How well do first-principles methods describe rock-salt CsH (Fm-3m)?

Bulk modulus. Experiment gives 8 GPa (NaCl structure), 7.6 GPa (X-ray diffraction) and 8.1 GPa (Equation of state fit to V(P) over 0-0.8 GPa). Calculations give 8.57 GPa with AM05, 8.91 GPa with revPBE+D3, 10.5 GPa with vdW-DF2, 10.7 GPa with optB86b-vdW, 9.77 GPa with DFT-HSE06, 9.92 GPa with PBE+D3, 9.61 GPa with PBE0, 9.08 GPa with DFT-PBE, 10.6 GPa with r2SCAN+rVV10, 10.2 GPa with DFT-PBEsol, 10.4 GPa with HSEsol, 9.74 GPa with DFT-r2SCAN, 8.36 GPa with PBEsol, Reuss's bound at 300 K, on the crystal relaxed again in that and 7.67 GPa with PET-MAD, Reuss's bound at 300 K, on a structure that the potential relaxed and DFT didn't.

Lattice constant a. In the lab it is 6.38 Å (NaCl type (B1)). Calculations give 6.278 Å with vdW-DF3-opt2, 6.39 Å with DFT-HSE06, 6.397 Å with PBE0, 6.321 Å with r2SCAN+D3, 6.259 Å with DFT-PBEsol, 6.385 Å with DFT-r2SCAN, 6.389 Å with MS2, 6.399 Å with AM05, 6.369 Å with LAK, 6.285 Å with r2SCAN+rVV10, 6.096 Å with DFT (LDA), 6.27 Å with HSEsol, 6.272 Å with rVV10 and 6.433 Å with DFT-PBE.

Cohesive energy. Experiment gives 82 kcal/mol, or 1.78 eV per atom and 82.7 kcal/mol, or 1.79 eV per atom (298 K). Calculations give 1.85 eV/atom with AFQMC, on the r2SCAN+rVV10 structure, 1.77 eV/atom with DFT-r2SCAN, 1.8 eV/atom with diffusion Monte Carlo, on the r2SCAN+rVV10 structure, 1.77 eV/atom with the RPA on formation and cohesion (on PBEsol's orbitals), 1.85 eV/atom with r2SCAN+rVV10, 1.65 eV/atom with DFT-PBE and 1.84 eV/atom with AFQMC on cohesion (with the RPA's size correction).

Density. In the lab it is 3.41 g/cm³ (cubic), 3.4 g/cm³ (298 K), 3.42 g/cm³ (cubic, 298 K) and 3.43 g/cm³. Calculations give 3.58 g/cm³ with r2SCAN+rVV10, 3.43 g/cm³ with r2SCANh, 3.42 g/cm³ with DFT-r2SCAN, 3.41 g/cm³ with DFT-HSE06, 3.627 g/cm³ with DFT-PBEsol and 3.34 g/cm³ with DFT-PBE.

Volume. Experiment gives 32.40 Å³/atom (diffraction). Calculations give 31.59 Å³/atom with the RPA on the volume (on r2SCAN's orbitals), 31.3 Å³/atom with r2SCAN+D4, 32.48 Å³/atom with DFT-r2SCAN, 31.09 Å³/atom with SevenNet-0+D3(BJ) (machine-learned potential), 33.29 Å³/atom with DFT-PBE, 31.57 Å³/atom with PBE+D3(BJ), 32.72 Å³/atom with PBE0, 30.92 Å³/atom with vdW-DF3-opt2, 30.58 Å³/atom with DFT-PBEsol, 32.64 Å³/atom with DFT-HSE06, 33.42 Å³/atom with PET-OMat (a learned potential that was trained on PBE), at its own relaxed structure and not DFT's, 32.86 Å³/atom with revPBE+D3, 28.3 Å³/atom with DFT (LDA) and 30.56 Å³/atom with PET-OMAD-S (machine-learned potential).

Band gap. Experiment gives 4.4 eV (at zero pressure). Calculations give 3.22 eV with DFT-HSE06, 1.75 eV with DFT (LDA), 2.68 eV with DFT-r2SCAN, 2.64 eV with r2SCAN+D4, 3.04 eV with HSEsol, 4.34 eV with mBJ, 2.34 eV with DFT-PBE, 2.33 eV with vdW-DF-cx, 3.80 eV with B3LYP, 2.64 eV with LAK, 1.86 eV with LDA+SOC, 2.54 eV with BLYP, 2.34 eV with vdW-DF2 and 3.30 eV with PBE0.

Formation energy. Experiment gives -12 kcal/mol, or -0.26 eV/atom (formation enthalpy, 298 K), -11.92 kcal/mol, or -0.2585 eV/atom (formation enthalpy, NaCl type), -13.5 kcal/mol, or -0.293 eV/atom (formation enthalpy, rock-salt) and -56 kJ/mol, or -0.29 eV/atom (formation enthalpy). Calculations give -0.28 eV/atom with RPA, on the r2SCAN+rVV10 structure, -0.139 eV/atom with MACE-MPA-0 (a learned potential that was trained on PBE), at its own relaxed structure and not DFT's, -0.29 eV/atom with DFT (LDA), -0.314 eV/atom with vdW-DF2, -0.285 eV/atom with HSE06+D3, -0.294 eV/atom with r2SCAN+rVV10, -0.296 eV/atom with LAK, -0.204 eV/atom with PBE0, -0.161 eV/atom with DFT-PBE, -0.184 eV/atom with DFT-HSE06, -0.268 eV/atom with r2SCAN0, -0.26 eV/atom with DFT-r2SCAN, -0.196 eV/atom with BLYP and -0.201 eV/atom with DFT-PBEsol.